Computed values

At the SevenNet-l3i5 (machine-learned potential) level, TaMnRh2 (P4/mmm) (remark: doubtful: it relaxed to a cell whose proportions differ from the given one's by over 8%; without LO-TO splitting) shows a highest zone-center phonon frequency of 301 cm-1.

At the hybrid DFT (HSE06) level, K2CdGeSe3S (Cmc21) shows a volume of 28 Å³/atom.

At the DFT (r2SCAN) level, monoclinic AgAlS2O8 (C2/m) shows an onset of strong absorption (10 per μm) of 7.047 eV, a reflectance at 589 nm of 6.197 %, a refractive index at 589 nm of 1.663, an extinction coefficient at 589 nm of 0.000, a refractive index at 193 nm of 1.904 and an extinction coefficient at 193 nm of 0.018.

According to DFT (PBEsol), orthorhombic VHf2TaSi4 (Pmmm) (at 3 GPa) has a density of states within about 0.2 eV of the Fermi level of 0.500 states/eV per atom.

According to DFT (PBEsol), Ta5W3 (P4/mmm) (-1.6% uniaxial strain along [001]) has a volume of 17 Å³/atom.

At the DFT (PBEsol) level, InGaTe3 (P61) shows a hole mass (harmonic mean over directions) of 0.554 m_e.

According to Stillinger-Weber (force field), trigonal Cd2Hg4S5Se (P3m1) has a shear modulus (Hill average) of 27.80 GPa, a Young's modulus (Hill average) of 72.86 GPa, an elastic constant C11 of 103.8 GPa, an elastic constant C12 of 46.60 GPa, an elastic constant C13 of 42.04 GPa and an elastic constant C33 of 107.6 GPa.

According to DFT (PBEsol), Ti2AuNiCu2In2 (P-4m2) (on the lattice of Zr2AuNiCu2In2) has a density of states within about 0.2 eV of the Fermi level of 0.364 states/eV per atom.

According to DFT (r2SCAN), tetragonal Pb3SnSe2Te2 (P4/mmm) has a lattice constant a of 4.471 Å, a lattice constant c of 12.69 Å, a density of 7.553 g/cm³ and a mean distance to the nearest neighbour of 3.144 Å.

At the DD-r2SCANH level, β-InSe (P63/mmc) (+2% uniaxial strain along [0001]) shows a calculated smallest direct gap of 1.732 eV. Experimentally, unstrained InSe (P63/mmc) has a band gap of 1.34 eV (single crystal, 17 K, optical absorption edge).

At the hybrid DFT (HSE06) level, rhombohedral Mn2CrSnS6 (R3) shows a density of states within about 0.2 eV of the Fermi level of 0.200 states/eV per atom, a spin polarisation near the Fermi level of 100 % and a largest spin moment on one atom of 4.341 μB.

According to DFT (PBEsol), tetragonal ordered Al0.5Ga0.5Te (P4/nmm) ((001) plane strained biaxially by -1%) has a calculated band gap of 0.0 eV.